PBEsol predicts that Lu<sub>3</sub>TiSn<sub>2</sub>N<sub>2</sub> (P3m1) has a D(E) averaged from about 0.2 eV below to about 0.2 eV above E<sub>F</sub> of 0.405 states/eV per atom, a VRH shear modulus G of 75.89 GPa, a VRH Young's modulus of 188.0 GPa, an elastic stiffness c11 of 215.2 GPa, an elastic stiffness c12 of 70.35 GPa and an elastic stiffness c13 of 69.24 GPa. MACE-MPA-0 (machine-learned potential) predicts that Lu<sub>4</sub>AlSiNO<sub>8</sub> (P2<sub>1</sub>/c) (remark: without LO-TO splitting) has a maximum zone-center phonon frequency (no LO-TO splitting) of 1012 cm⁻¹. HSE06+D3 predicts that C<sub>8</sub>H<sub>12</sub>N<sub>4</sub> (P-1) has a calculated band-gap energy of 4.8 eV. PET-OMAD-S+D3(BJ) (machine-learned potential) predicts that C<sub>8</sub>H<sub>6</sub>N<sub>2</sub>O<sub>2</sub>S<sub>4</sub> (P-1) (at 3 GPa) has an average volume per atom of 10 Å³/atom. In the lab, C8H6N2O2S4 (P-1) at ambient pressure shows a volume of 12.81 Å³/atom (298 K, diffraction).